DFT results

| compound | symmetry | system | method | remark | result | experiment |
|---|---|---|---|---|---|---|
| Al2AsSb | P-4m2 | - | r2SCAN meta-GGA | - | second-order elastic constant C13 46.96 GPa; second-order elastic constant C33 99.64 GPa; second-order elastic constant C44 47.97 GPa | - |
| cubic Cd4 S3 Se1 | P-43m, no. 215 | - | r2SCAN meta-GGA | without LO-TO splitting | highest-frequency Γ mode without LO–TO splitting 276 cm-1 | - |
| TaVN2 | P-6 | - | PET-OMat-S (machine-learned potential) | - | formation energy per atom -1.06 eV atom⁻¹ | - |
| ZrZn2Ga | P4/mmm | - | MACE-MPA-0 (machine-learned potential) | - | lowest optical-branch frequency at the BZ center (negative for an imaginary mode) 109.5 cm-1 | - |
| tetragonal Fe | I4/mmm, no. 139 | uniaxial strain ∥ [001]: +2.4% | DFT-LDA | - | atomic volume 9.7 Å^3/atom | unstrained Fe (Im-3m): volume 11.64 Å³/atom (10 K, diffraction) |
| cubic Se2 Zr1 | Fm-3m, no. 225 | - | rVV10 | - | atomic volume 24.5 Å^3/atom | - |
| Re2 S3 Se1 | - | freestanding sheet | DFT (PBEsol) | doubtful: the cells may differ in a second way, such as a distortion that only some of them made, so their differences needn't come from the stated change | E_vac − E_F 4.45 eV | - |
| hexagonal Mn1 Te1 | P63/mmc, no. 194 | +2% equibiaxial strain in (0001), other strain components zero | WC | - | net magnetization 0.00 μB per atom | - |
| HfZrO4 | P-4m2 | +1.2% biaxial strain in the (001) plane | MACE-MPA-0+D3(BJ) (machine-learned potential) | - | atomic volume 11.5 Å^3/atom | - |
| Au | Fm-3m | - | DFT-LDA | - | second-order elastic constant C44 37.52 GPa; polycrystalline Poisson's ratio ν (Hill average) 0.438; aggregate compressional wave velocity V_P 3.411 km/s; polycrystalline shear wave velocity 1.130 km/s; elastic Debye temperature θ_D 149.9 K | C44 42.4 GPa (cubic, single crystal, 298 K, adiabatic), Poisson's ratio 0.42 (hard drawn), longitudinal speed of sound 3.24 km/s (polycrystal, 295 K), transverse speed of sound 1200 m/s (293 K, hard drawn), Debye temperature 165 K (fcc, 0 K, calorimetric) |
| Hf2ZrSe5Te | Cm | +3% biaxial strain in the (100) plane | PBE+D3(BJ) | - | d_max from Se to its first coordination shell 2.720 Å; out-of-plane strain normal to (100) -2.466 % | - |
| rhombohedral Al1 B1 N2 | R3m, no. 160 | - | DFT (PBE) | - | atomic volume 8.3 Å^3/atom | - |